{"compound": "tetragonal TiSn₂O₄", "space_group": "P4₂/mbc, #135", "method": "r2SCAN+rVV10", "volume [Å³ per atom]": 15.2}
{"compound": "triclinic GdMg₃(BF₄)₈", "space_group": "P1̄, #2", "method": "r2SCAN+rVV10", "volume [Å³ per atom]": 11.3}
{"compound": "orthorhombic Ni₃Ir₁₃", "space_group": "Amm2, #38", "method": "r²SCAN", "volume [Å³ per atom]": 13.7}
{"compound": "hexagonal Ti₄Ta₂Ga₃C₄", "space_group": "P6̄m2, #187", "method": "r²SCAN", "volume [Å³ per atom]": 13.4}
{"compound": "Tb3Ni7B2", "space_group": "P63/mmc", "method": "r²SCAN", "volume [Å³ per atom]": 13.1}
{"compound": "orthorhombic TiWO₂(PO₄)₂", "space_group": "Pmn2₁, #31", "method": "r2SCAN+U", "volume [Å³ per atom]": 13.9}
{"compound": "orthorhombic Pd₅Sn", "space_group": "Cmmm, #65", "method": "r²SCAN", "volume [Å³ per atom]": 15.6}
{"compound": "hexagonal Ti₃Ga₂N₂", "space_group": "P6₃/mmc, #194", "method": "r²SCAN", "volume [Å³ per atom]": 12.8}
{"compound": "cubic In₆RuSi₂O₈", "space_group": "Fm3̄m, #225", "method": "r²SCAN", "volume [Å³ per atom]": 14.8}
{"compound": "monoclinic Ni₂V₂O₇", "space_group": "P2₁/c, #14", "method": "r2SCAN+U", "volume [Å³ per atom]": 11.4, "experimental value": "volume = 11.33 Å³/atom (diffraction)"}
{"compound": "orthorhombic K₂ZnO₂", "space_group": "Ibam, #72", "method": "r2SCAN+rVV10", "volume [Å³ per atom]": 16.4}
{"compound": "tetragonal CsYIr₄Ge₄", "space_group": "P4/mmm, #123", "method": "r2SCAN+rVV10", "volume [Å³ per atom]": 20.9}
{"compound": "rhombohedral Ti₂CF₂", "space_group": "R3̄m, #166", "method": "r2SCAN+rVV10", "volume [Å³ per atom]": 11.2}
{"compound": "eta-Zr₄Ru₂N", "method": "r²SCAN", "volume [Å³ per atom]": 16.9}
{"compound": "rhombohedral Zn₉Ge₈Ta₂O₃₀", "space_group": "R3, #146", "method": "r²SCAN", "volume [Å³ per atom]": 10.1}
{"compound": "rhombohedral Ca₂PbSn(SO₄)₆", "space_group": "R3, #146", "method": "r2SCANh", "volume [Å³ per atom]": 14.8}